Simulation summary

At the DFT-PBEsol level, Li3Ga2 [R-3m] (+3.6% shear strain between [0001] and [11-20]) shows a calculated band gap of 0.00 eV.
At the DFT-PBEsol level, cubic ordered Cd0.25Hg0.75Se [P-43m] shows a calculated band gap of 0.00 eV.
At the HSE06+D3(BJ) level, hexagonal ZnTe [P63/mmc] shows a calculated band gap of 0.00 eV. When ZnTe (F-43m) is measured, the band gap is 2.26 eV (bulk).
According to revTPSS, anatase TiO2 has a calculated band gap of 2.14 eV. Measurements on it find a band gap of 3.29 eV (anatase).
At the HSE06@PBE level, chalcopyrite AgInS2 [I-42d] shows a calculated band gap of 1.37 eV. Measurements on it find a band gap of 1.9 eV (chalcopyrite, direct, at unspecified low temperature, electroreflectance).
According to DFT-r2SCAN, orthorhombic In3P2Sb [Imm2] has a calculated band gap of 0.39 eV.
According to DFT-PBEsol, NbSiAs [P4/nmm] has a calculated band gap of 0.00 eV. Experiment gives it a band gap of 0 eV (a metal, no gap).
According to DFT (LDA), trigonal AlBNP [P3m1] (under uniaxial strain of -0.5% in the [11-20] direction) has a calculated band gap of 1.04 eV.